We ran HSE on orthorhombic Hg$_{3}$MgS$_{2}$Te$_{2}$ [Amm2] (cell parameters taken from CdHg$_{3}$S$_{2}$Te$_{2}$) and found that its calculated bandgap is 0.49 eV.
When cubic lithia [Fm$\bar{3}$m] (ε_[001] = +3%, uniaxial) is calculated with BEEF-vdW, the calculated bandgap is 5.13 eV. As measured, unstrained Li2O (Fm-3m) has a band gap of 8.0 eV.
We ran PBEsol+U on orthorhombic CsNi$_{2}$O$_{4}$Rb$_{3}$ [Amm2] and found that its calculated bandgap is 2.33 eV.
When tetragonal AgHfTi [P4/nmm] is calculated with PBEsol+DMFT, the calculated bandgap is 0.00 eV.
We ran mBEEF on HfPt2Ag [P4/mmm] and found that its calculated bandgap is 0.00 eV.
We ran GGA-PBEsol on TiPt5P [P4/mmm] (+1.5% shear strain between [110] and [001]) and found that its calculated bandgap is 0.00 eV.
When LiYPdSn [F-43m] is calculated with PBE0, the calculated bandgap is 1.14 eV.
When tetragonal Ge$_{2}$LaPt$_{2}$ [I4/mmm] is calculated with HSE, the calculated bandgap is 0.00 eV. As measured, Ge2LaPt2 (P21/c) has a band gap of 0 eV (a metal, no gap).
We ran TASK on Cu2InBTe2Se2 [#1] and found that its calculated bandgap is 1.28 eV.
We ran AM05 on RbNaMgO2 [C2/c] (at 20 GPa) and found that its calculated bandgap is 4.04 eV.
We ran GW (G₀W₀@PBEsol) on tetragonal Cd$_{2}$SSe [P$\bar{4}$m2] and found that its calculated bandgap is 1.46 eV.
We ran HSE on monoclinic HfMoS$_{8}$Sn$_{2}$ [C2/m] (-0.75% isotropic strain within the (010) plane) and found that its calculated bandgap is 0.00 eV.